DFT results

Compound & Space group & System & Functional & Remark & Result & measured \\
\hline
Ni$_{4}$GaSn$_{2}$Sb & No. 139 & - & r2SCAN+rVV10 & - & ΔH$_{f}$ 0.14 eV atom⁻¹ & - \\
La$_{2}$AgGa & No. 225 & - & r2SCAN+rVV10 & - & V/N 27.1 Å³/atom & - \\
MoCu$_{3}$Co$_{2}$ & No. 187 & - & r²SCAN & - & ΔH$_{f}$ 0.25 eV atom⁻¹ & - \\
Ta2CrFeRu2 & C2/m & +1.5% uniaxial strain along [100] & r²SCAN & doubtful & longest center-to-vertex distance in the Ta coordination polyhedron 3.090 Å; strain averaged over the two transverse directions -0.387 % & - \\
Au$_{2}$ClF$_{3}$ & No. 2 & - & PBEsol+D3 & - & hole conductivity effective mass (directional harmonic mean) 1.542 mₑ & - \\
ordered Sc$_{0.4}$In$_{0.4}$Ga$_{0.2}$N & No. 160 & - & PET-OMat-S (machine-learned potential) & - & lowest Γ-point phonon frequency excluding acoustic modes (imaginary reported as negative) 69.09 cm⁻¹ & - \\
C$_{4}$H$_{4}$Cl$_{2}$HgN$_{2}$O & No. 14 & - & r2SCAN+rVV10 & doubtful: the result may have an error that comes from the set-up or the analysis & average electron effective mass 2.69 mₑ & - \\
Ba$_{2}$IrO$_{4}$ & No. 10 & - & HSE06 & doubtful & calculated band-gap energy 1.09 eV & Ba2IrO4 (I4/mmm): band gap 0.11 eV (film, 295 K, optical absorption edge) \\
BaCdTiSe4 & P21/m & +1% biaxial strain in the (100) plane & HSE06 & - & calculated smallest direct gap 2.546 eV & - \\
SrHfP$_{2}$O$_{8}$ & No. 147 & - & MACE-MPA-0 (machine-learned potential) & - & C$_{11}$ -23.38 GPa; C$_{12}$ 265.3 GPa; C$_{13}$ 25.00 GPa; C$_{33}$ 69.93 GPa; C$_{44}$ -43.90 GPa & - \\
Pd$_{3}$NiAu$_{2}$ & No. 123 & - & EAM (force field) & - & C$_{44}$ 61.00 GPa; Poisson's ratio (Voigt–Reuss–Hill average) 0.393; polycrystalline P-wave velocity 3.949 km s⁻¹; shear sound speed (polycrystalline) 1.661 km s⁻¹; θ$_{D}$^el 226.8 K & - \\
V$_{5}$W$_{2}$ & No. 166 & lattice fixed to that of Ta$_{5}$W$_{2}$ & HSE06 & - & calculated band-gap energy 0.00 eV & - \\
Ga$_{4}$BAs$_{4}$Sb & No. 160 & - & PBEsol & - & V/N 22.0 Å³/atom & - \\
PbMgSeTe & No. 31 & - & SCAN & - & average electron effective mass 0.28 mₑ & - \\
CrRhPtPd & No. 99 & -1.5% biaxial strain parallel to (100) & HSE06 & - & magnetic moment 0.00 μ_B/atom & - \\
SrIrFe & Imma & - & r²SCAN & - & ρ 9.879 g cm⁻³; mean nearest-neighbor separation 2.824 Å; a-axis length 5.358 Å; cell parameter along the b axis 5.666 Å; c lattice constant 7.435 Å; ⟨d⟩ from the Fe site to its 6 NNs 2.689 Å & - \\
Y$_{2}$LuHf$_{3}$Ir$_{6}$ & No. 71 & - & MACE-MPA-0 (machine-learned potential) & - & Voigt–Reuss–Hill shear modulus 32.16 GPa; modulus of elasticity (Hill average) 90.67 GPa; Poisson's ratio (Voigt–Reuss–Hill average) 0.410; polycrystalline P-wave velocity 3.740 km s⁻¹; shear sound speed (polycrystalline) 1.463 km s⁻¹; θ$_{D}$^el 185.7 K & - \\
Sc$_{4}$GeSe$_{3}$ & No. 13 & -2% biaxial strain parallel to (001) & PBEsol & - & V/N 19.4 Å³/atom & - \\
Cd$_{2}$TaN$_{3}$ & No. 12 & +0.8% strain applied along the [100] axis & PBEsol & - & total energy per atom referenced to zero strain 0.485 meV per atom; applied uniaxial stress (σ > 0 for tension) 1.557 GPa & - \\
In$_{5}$BN$_{5}$Sb & No. 8 & - & r²SCAN & - & ρ 6.678 g cm⁻³; mean nearest-neighbor separation 1.969 Å; a-axis length 21.43 Å; cell parameter along the b axis 3.353 Å; c lattice constant 5.414 Å; angle between the a and c axes of the conventional cell 96.85 degrees & - \\
SrCu$_{3}$O$_{4}$ & No. 123 & - & r²SCAN & - & V/N 13.3 Å³/atom & - \\
Sc$_{2}$MnNi$_{2}$ & No. 71 & - & SCAN & not the ground state & DOS near E$_{F}$ (about ±0.2 eV) 0.733 states/eV per atom; near-E$_{F}$ spin polarization -7.44 %; maximum site-projected spin moment 3.805 μB & - \\
Ga5Al2Sb7 & I-4m2 & +1.2% uniaxial strain along [001] & HSE06 & - & calculated band-gap energy 1.06 eV & - \\
ordered Ga$_{0.875}$Al$_{0.125}$Te$_{0.25}$Se$_{0.75}$ & No. 156 & -2% strain applied along the [1$\bar{1}$00] axis & HSE06+D3(BJ) & - & calculated smallest direct gap 1.690 eV & - \\
NaClF & No. 139 & -1.6% biaxial strain parallel to (110) & PBEsol & - & hole conductivity effective mass (directional harmonic mean) 1.718 mₑ; total energy per atom referenced to zero strain 2.019 meV per atom; mean in-plane normal stress in the tension-positive convention -1.015 GPa & - \\
Co$_{2}$Pt$_{2}$Ni$_{3}$Al$_{7}$ & No. 123 & +2% biaxial strain parallel to (001) & r²SCAN & doubtful: the cells may be in different spin or electronic states, so their differences needn't come from the stated change & magnetic moment 0.09 μ_B/atom & - \\
Ni2Pd2GeSi & P4/mmm & - & LDA & doubtful: it includes the strain energy of another functional's geometry & ΔH$_{f}$ -0.35 eV atom⁻¹ & - \\
Ru6Cu2IrCo6 & Cm & - & r²SCAN & not the ground state & DOS near E$_{F}$ (about ±0.4 eV) 0.996 states/eV per atom; near-E$_{F}$ spin polarization -9.64 %; maximum site-projected spin moment 2.055 μB & - \\
InAsO$_{4}$ & No. 14 & - & PBEsol0 & - & calculated smallest direct gap 3.058 eV & - \\
PbFCl-type NdSF & - & - & LDA & - & maximum site-projected spin moment 3.230 μB & - \\
Sr2Ni2SnSi3 & Cm & -0.75% uniaxial strain along [100] & SG4 & - & DOS near E$_{F}$ (about ±0.4 eV) 0.455 states/eV per atom & - \\
C$_{8}$H$_{6}$Br$_{4}$ & No. 2 & - & DD-RSH-CAM+SOC & - & calculated band-gap energy 5.65 eV & - \\